First-principles data

TiSe3 (P21/m, no. 11) by r2SCAN+D3(BJ) => cell length a 5.311 Å, lattice constant b 3.545 Å, cell length c 9.248 Å, density 5.481 g cm⁻³, mean nearest-neighbour distance 2.452 Å, lattice angle β of the conventional cell 97.72 degrees
Zn2AgI5 (P1, no. 1), at 1.5 GPa by r2SCAN meta-GGA => cell length a 6.228 Å, lattice constant b 7.131 Å, cell length c 7.424 Å, density 5.361 g cm⁻³, mean nearest-neighbour distance 2.602 Å, shortest I–X distance (X in the first shell) 2.537 Å
HgNa2Se2 (I4/mmm, no. 139), biaxially strained by -1.6% in the (001) plane by r2SCAN meta-GGA => cell length a 4.176 Å, cell length c 16.41 Å, density 4.694 g cm⁻³, mean nearest-neighbour distance 2.646 Å, shortest Na–X distance (X in the first shell) 2.967 Å, largest Na–ligand distance in the first coordination shell 3.049 Å
Ba2HfS4 (I4/mmm) by r2SCAN meta-GGA => cell length a 4.947 Å, cell length c 15.80 Å, density 4.994 g cm⁻³, mean nearest-neighbour distance 2.675 Å, shortest Ba–X distance (X in the first shell) 3.092 Å, largest Ba–ligand distance in the first coordination shell 3.512 Å; vs lab value: a = 4.834, c = 15.842 Å (powder X-ray diffraction)
half-Heusler AlLiSi by DFT (PBEsol) => cell length a 5.898 Å, density 2.008 g cm⁻³, mean nearest-neighbour distance 2.554 Å, avg. distance from Si to its 8 NNs 2.554 Å; vs lab value: a = 5.922 Å (MgAgAs type)
GaInMg3O6 (R3m, no. 160) by r2SCAN meta-GGA => cell length a 3.319 Å, cell length c 40.59 Å, density 4.545 g cm⁻³, mean nearest-neighbour distance 1.969 Å
Al2Ga2PAs3 (Fmm2, no. 42), biaxially strained by -1.5% in the (001) plane by r2SCAN meta-GGA => cell length a 7.832 Å, lattice constant b 7.832 Å, cell length c 11.38 Å, density 4.273 g cm⁻³, mean nearest-neighbour distance 2.395 Å, shortest P–X distance (X in the first shell) 2.369 Å
MnCd2I5Cl (Cm, no. 8), -3% [100] uniaxial strain by r2SCAN+rVV10 => cell length a 6.921 Å, lattice constant b 12.64 Å, cell length c 6.864 Å, density 5.255 g cm⁻³, mean nearest-neighbour distance 2.783 Å, shortest Cd–X distance (X in the first shell) 2.760 Å
Ca4N2ClI (R-3m, no. 166), biaxially strained by +1.2% in the (11-20) plane by HSE06 hybrid DFT => cell length a 3.757 Å, cell length c 42.17 Å, density 3.419 g cm⁻³, mean nearest-neighbour distance 2.637 Å, shortest Cl–X distance (X in the first shell) 3.005 Å, largest Cl–ligand distance in the first coordination shell 3.021 Å
Ta2O5 (Pmmn, no. 59), +1.5% [010] uniaxial strain by r2SCAN meta-GGA => cell length a 3.809 Å, lattice constant b 13.20 Å, cell length c 3.865 Å, density 7.554 g cm⁻³, mean nearest-neighbour distance 1.916 Å, shortest O–X distance (X in the first shell) 1.884 Å; vs lab value: unstrained Ta2O5 (phase not stated): density = 8.2 g/cm³ (printed as specific gravity)
In3Ti (I4/mmm, no. 139) by r2SCAN meta-GGA => cell length a 4.187 Å, cell length c 9.589 Å, density 7.752 g cm⁻³, mean nearest-neighbour distance 2.960 Å
SnMnF6 (P-1, no. 2) by DFT (PBEsol) => cell length a 5.507 Å, lattice constant b 5.510 Å, cell length c 5.671 Å, density 3.869 g cm⁻³, mean nearest-neighbour distance 2.001 Å; vs lab value: SnMnF6 (LiSbF6 type, R-3): density = 3.98 g/cm³ (pycnometry)